RuCo5 (No. 189); r²SCAN; density ρ: 9.645 g/cm³; ⟨dNN⟩: 2.499 angstrom; a: 4.368 angstrom; lattice parameter c: 4.122 angstrom; mean distance d_avg of the 12 nearest atoms from the Ru site: 2.536 angstrom
FeC6Si2N6 (No. 164); rev-vdW-DF2; density ρ: 1.931 g/cm³; ⟨dNN⟩: 1.309 angstrom; a: 7.149 angstrom; lattice parameter c: 5.208 angstrom; mean distance d_avg of the 3 nearest atoms from the Si site: 1.832 angstrom
ordered Zr0.75Ti0.25Bi (No. 156); r²SCAN; density ρ: 9.249 g/cm³; ⟨dNN⟩: 2.927 angstrom; a: 4.200 angstrom; lattice parameter c: 13.60 angstrom; mean distance d_avg of the 6 nearest atoms from the Bi site: 2.963 angstrom
ordered Cu2Si0.25Ge0.75S3 (No. 1); r²SCAN; density ρ: 4.159 g/cm³; ⟨dNN⟩: 2.214 angstrom; a: 6.333 angstrom; lattice constant b: 6.467 angstrom; lattice parameter c: 11.11 angstrom; average distance from the Cu site to the atoms in its nearest-neighbour shell: 2.438 angstrom
Ba2CuH6 (No. 139); r²SCAN; density ρ: 4.755 g/cm³; ⟨dNN⟩: 2.118 angstrom; a: 4.020 angstrom; lattice parameter c: 14.88 angstrom; average distance from the H site to the atoms in its nearest-neighbour shell: 2.606 angstrom
UAsTe (No. 129); GGA-PBEsol; density ρ: 10.21 g/cm³; ⟨dNN⟩: 2.968 angstrom; a: 4.077 angstrom; lattice parameter c: 8.617 angstrom; mean distance d_avg of the 9 nearest atoms from the U site: 3.042 angstrom [measured: a = 4.167, c = 8.764 Å (diffraction); UAsTe (UGeTe type, I4/mmm): density = 9.836 g/cm³ (X-ray diffraction)]
Ru6Zn5P (No. 71); r²SCAN; density ρ: 10.07 g/cm³; ⟨dNN⟩: 2.479 angstrom; a: 4.160 angstrom; lattice constant b: 6.080 angstrom; lattice parameter c: 12.57 angstrom; mean distance d_avg of the 14 nearest atoms from the Zn site: 2.773 angstrom
Hf2Fe2Ir2InGa (P-4m2); r²SCAN; density ρ: 14.16 g/cm³; ⟨dNN⟩: 2.686 angstrom; a: 4.413 angstrom; lattice parameter c: 12.50 angstrom; mean distance d_avg of the 8 nearest atoms from the In site: 2.734 angstrom
In3B3N4P2 (No. 156); r²SCAN+rVV10; density ρ: 5.347 g/cm³; ⟨dNN⟩: 1.798 angstrom; a: 3.066 angstrom; lattice parameter c: 18.88 angstrom; average distance from the In site to the atoms in its nearest-neighbour shell: 2.084 angstrom
SeO (No. 40); r²SCAN+D3(BJ); density ρ: 4.550 g/cm³; ⟨dNN⟩: 1.656 angstrom; a: 3.721 angstrom; lattice constant b: 4.851 angstrom; lattice parameter c: 7.683 angstrom; average distance from the O site to the atoms in its nearest-neighbour shell: 1.656 angstrom
CdNbF6 (No. 225); r²SCAN; density ρ: 3.573 g/cm³; ⟨dNN⟩: 2.011 angstrom; a: 8.404 angstrom; mean distance d_avg of the 6 nearest atoms from the Cd site: 2.222 angstrom
Pd2Te3 (No. 166); GGA-PBEsol; density ρ: 8.580 g/cm³; ⟨dNN⟩: 2.658 angstrom; a: 4.031 angstrom; lattice parameter c: 49.16 angstrom; mean distance d_avg of the 6 nearest atoms from the Pd site: 2.669 angstrom
ordered Mg0.5Zn1.5CuSi (No. 156); r²SCAN; density ρ: 5.525 g/cm³; ⟨dNN⟩: 2.483 angstrom; a: 3.994 angstrom; lattice parameter c: 8.784 angstrom; mean distance d_avg of the 11 nearest atoms from the Cu site: 2.672 angstrom
V2Co (No. 140); r²SCAN; density ρ: 7.171 g/cm³; ⟨dNN⟩: 2.402 angstrom; a: 5.629 angstrom; lattice parameter c: 4.702 angstrom; mean distance d_avg of the 15 nearest atoms from the V site: 2.769 angstrom
ZrIr2SiGe (No. 107); r²SCAN; density ρ: 11.91 g/cm³; ⟨dNN⟩: 2.497 angstrom; a: 4.004 angstrom; lattice parameter c: 30.08 angstrom; mean distance d_avg of the 4 nearest atoms from the Ir site: 2.410 angstrom
ordered CuGaSe0.25S0.25Te1.5 (No. 6); GGA-PBEsol; density ρ: 6.917 g/cm³; ⟨dNN⟩: 2.575 angstrom; a: 6.980 angstrom; lattice constant b: 3.830 angstrom; lattice parameter c: 12.77 angstrom; lattice angle β of the conventional cell: 97.56 °